First-principles data

CaZnS₂O₈ (space group P3̄) by DFT-r2SCAN -> unsigned quadrupole coupling constant (QCC) of Zn 4.01 MHz, highest Zn NQR frequency 1.20 MHz, principal component of the electric field gradient at the sulfur site -1.51 ×10²¹ V/m², electric field gradient asymmetry η at the sulfur nucleus 0.00, unsigned quadrupole coupling constant (QCC) of S 2.53 MHz, highest S NQR frequency 1.27 MHz
Al₂GeS₄ (space group C2/m) by DFT-r2SCAN -> G 40.2 GPa, elastic modulus (E) 101 GPa, lateral contraction ratio ν 0.26, density ρ 3.15 g/cm³, hydrostatic bulk modulus 68.4 GPa, universal anisotropy index A^U 1.1
KYCu2Sb2 (space group P-3m1) by r²SCAN+rVV10 -> principal component of the electric field gradient at the potassium site -0.98 ×10²¹ V/m², electric field gradient asymmetry η at the potassium nucleus 0.00, unsigned quadrupole coupling constant (QCC) of K 1.43 MHz, highest K NQR frequency 0.716 MHz, principal component of the electric field gradient at the yttrium site 0.26 ×10²¹ V/m², electric field gradient asymmetry η at the yttrium nucleus 0.00
PbAu₂Li₄Ge (space group P4̄m2) by DFT-HSE06 -> theoretical band gap 0.00 eV
In₅NiLa₃ (space group P6̄2m) by DFT-r2SCAN -> La 5d projected DOS at the Fermi level (states/eV per La atom) 0.54, La 4f projected DOS at the Fermi level (states/eV per La atom) 0.058, Ni 3d projected DOS at the Fermi level (states/eV per Ni atom) 0.54, In 5s projected DOS at the Fermi level (states/eV per In atom) 0.073, In 5p projected DOS at the Fermi level (states/eV per In atom) 0.22
RuCu₂Pb₂Sr₂O₈Cl (space group P4/mmm) by r²SCAN+U -> formation energy -1.71 eV/atom
Ti₃Sb (space group Pmmn) by DFT-r2SCAN -> magnetic moment 0.00 μB/atom
Co₅MnGe₃ (space group P6₃/mcm) by DFT-r2SCAN -> formation energy -0.02 eV/atom
CrY₆O₁₂ (space group R3̄) by DFT-r2SCAN -> ΔE_hull 88 meV/atom, E_coh 6.65 eV/atom, density ρ 5.17 g/cm³
Zn₂Ag₈Sc (space group C2/m) by DFT-r2SCAN -> average partial charge on scandium by Bader partitioning 1.60 e, average partial charge on silver by Bader partitioning -0.28 e, average partial charge on zinc by Bader partitioning 0.30 e
InBaTe₂ (space group P2₁/c) by DFT-HSE06 -> theoretical E_gap with SO coupling 0.00 eV
IrCu (space group P4/nmm) by DFT-r2SCAN -> Fermi-level density of states g(E_F) in the presence of SOC 0.72 per eV per atom, cohesive energy per atom with spin-orbit coupling (SOC) 5.09 eV/atom
Ga₄Sc₃La (space group Pmma) by DFT-r2SCAN -> interband ε_2 at 3 eV 14, interband ε_2 at 5 eV 8.0
CuCoSb (space group P4/nmm) by DFT-r2SCAN -> magnetic moment 0.47 μB/atom
K₂GeSeS₂ (space group C2/m) by r²SCAN+rVV10 -> average volume per atom 28.4 A^3/atom
CaCo3(CO3)4 (space group P1) by r²SCAN+U -> C11 224 GPa, C12 89.1 GPa, C13 84.9 GPa, C22 201 GPa, C23 88.1 GPa, C33 182 GPa
MnInVF6 (space group C2) by r²SCAN+U -> C11 72.6 GPa, C12 45.5 GPa, C13 23.8 GPa, C22 68.7 GPa, C23 24.0 GPa, C33 30.2 GPa
Zn₆CuNiBa₂ (space group Fm3̄m) by DFT-r2SCAN -> theoretical band gap 0.00 eV
Pt₂Ca₂Sb (space group C2/c) by DFT-r2SCAN -> absorption cross section per unit volume of a small sphere in water from 400 to 700 nm 18 μm²/μm³, absorption cross section per unit volume of a small sphere in water from 700 to 1350 nm 6.6 μm²/μm³
Na2Cd3Si3O10 (space group C2/c) by DFT-r2SCAN -> average volume per atom 12.8 A^3/atom [observed: volume 12.45 Å³/atom (diffraction)]
Li₂FeVP₂O₈F₂ (space group P1̄) by DFT-HSE06 -> theoretical band gap 2.77 eV
Co₃Ti₂Mg (space group P4/mmm) by DFT-r2SCAN -> ω_p 4.23 eV, Fermi velocity v_F (rms) 4.73 ×10⁵ m/s, electrical resistivity times electron MFP 13.9 ×10⁻¹⁶ Ω m², minimum plasma frequency 4.21 eV, ħω_p (max) 4.25 eV, ρλ product along the best axis 13.4 ×10⁻¹⁶ Ω m²
Tl2ZnFeF6 (space group Immm) by r²SCAN+U -> average partial charge on thallium by Bader partitioning 0.89 e, average partial charge on zinc by Bader partitioning 1.52 e, average partial charge on iron by Bader partitioning 1.60 e, average partial charge on fluorine by Bader partitioning -0.81 e
CrMgO₃ (space group P1̄) by r²SCAN+U -> average partial charge on magnesium by Bader partitioning 1.76 e, average partial charge on chromium by Bader partitioning 2.08 e, average partial charge on oxygen by Bader partitioning -1.28 e